Calculated properties

HSE06@PBE predicts that silica [Pna2$_{1}$] has a computed smallest valence-to-conduction band gap at the same k-point of 7.566 eV. As measured, SiO2 (P42/mnm) has an optical gap of 8.75 eV (single crystal, 290 K, optical absorption threshold). HSE03 gives SnBiSbTe$_{4}$ [R3m] a computed smallest valence-to-conduction band gap at the same k-point of 0.392 eV. HSE06@PBE predicts that Ga$_{5}$P$_{2}$As$_{3}$ [Imm2] has a computed smallest valence-to-conduction band gap at the same k-point of 1.721 eV. Measurements on GaAs0.6P0.4 (alloy, F-43m) find a band gap of 1.91 eV (300 K). DFT-PBEsol gives SrPbF$_{4}$ [R$\bar{3}$m] a computed smallest valence-to-conduction band gap at the same k-point of 4.904 eV. DFT-PBEsol gives the HZO (110) surface [I4$_{1}$/a] (3.6 Å film) a computed smallest valence-to-conduction band gap at the same k-point of 3.761 eV. HSE06+D3(BJ) gives the Sc$_{5}$AlN$_{6}$ (100) surface [C2/m] (13.2 Å film) a computed smallest valence-to-conduction band gap at the same k-point of 1.120 eV. DFT (LDA) predicts that 2H-tungsten ditelluride [P6$_{3}$/mmc] has a computed smallest valence-to-conduction band gap at the same k-point of 0.992 eV. PBE0@PBE gives PbSnO2 [P4/nmm] a computed smallest valence-to-conduction band gap at the same k-point of 3.039 eV. DFT-PBEsol gives the monoclinic gallium oxide (100) surface (18.2 Å film) a computed smallest valence-to-conduction band gap at the same k-point of 1.925 eV. In the lab, bulk Ga2O3 (β, C2/m) shows a smallest direct gap of 4.9 eV (ARPES). PBE0@PBE predicts that wurtzite aluminum antimonide has a computed smallest valence-to-conduction band gap at the same k-point of 2.210 eV. In the lab, AlSb (zincblende, F-43m) shows a smallest direct gap of 2.22 eV (298 K, electroreflectance). PBE+D3 predicts that an ultrathin sheet of In$_{2}$SeS [Pm] (1 layer) has a computed smallest valence-to-conduction band gap at the same k-point of 1.775 eV. PBE0@PBE predicts that an ultrathin sheet of Mo$_{4}$S$_{5}$SeTe$_{2}$ [Cm] (2 layers) has a computed smallest valence-to-conduction band gap at the same k-point of 1.898 eV. PBE+D3(BJ) predicts that MgZnO$_{2}$ [P3m1] has a computed smallest valence-to-conduction band gap at the same k-point of 1.797 eV. When MgZnO2 (alloy, P63mc) is measured, the band gap is 4.5 eV (film). DFT-PBEsol gives the La$_{3}$YO$_{6}$ (11$\bar{2}$0) surface [P3m1] (7.7 Å film) a computed smallest valence-to-conduction band gap at the same k-point of 2.910 eV. DFT-PBE predicts that the (100) surface of HfTiO4 [C2/m] (15.4 Å film) has a computed smallest valence-to-conduction band gap at the same k-point of 2.453 eV. DFT-PBEsol gives the (001) surface of MgSn2O5 [Cmcm] (10.2 Å film) a computed smallest valence-to-conduction band gap at the same k-point of 1.118 eV. HSE06@PBE predicts that InAlN$_{2}$ [Pmn2$_{1}$] has a computed smallest valence-to-conduction band gap at the same k-point of 2.171 eV. In the lab, Al0.5In0.5N (alloy, wurtzite, P63mc) shows an optical gap of 2.56 eV (film, sputtered on sapphire, degenerate n-type 10^20-10^21 cm-3, Burstein-Moss shifted). HSE06@PBE gives a film, in (11$\bar{2}$0) orientation, of InGaAlAs$_{3}$ (about 8 Å thick (on the ordered crystal's own axes), with P for the outermost As) a computed smallest valence-to-conduction band gap at the same k-point of 2.044 eV. GLLB-SC predicts that the SnSi$_{3}$ (001) surface [Cmcm] (4.0 Å film, hydrogen-capped) has a computed smallest valence-to-conduction band gap at the same k-point of 3.148 eV. PBE0@PBE predicts that the GaAlN$_{2}$ (010) surface [Cm] (4.8 Å film) has a computed smallest valence-to-conduction band gap at the same k-point of 3.521 eV. DFT-HSE06 gives Al$_{5}$InAs$_{6}$ [Cm] a computed smallest valence-to-conduction band gap at the same k-point of 2.345 eV. HSE06@PBE gives a film, in (110) orientation, of aluminum arsenide (about 14 Å thick, with Sb for the outermost As) a computed smallest valence-to-conduction band gap at the same k-point of 1.565 eV. PBE+D3(BJ) predicts that the (110) surface of rock-salt CaTe [Fm-3m] (11.1 Å film) has a computed smallest valence-to-conduction band gap at the same k-point of 1.213 eV. DFT-PBE gives YSc$_{5}$N$_{6}$ [C2/m] (remark: doubtful: the gap is so narrow that the bands may be crossed or inverted) a computed smallest valence-to-conduction band gap at the same k-point of 0.026 eV.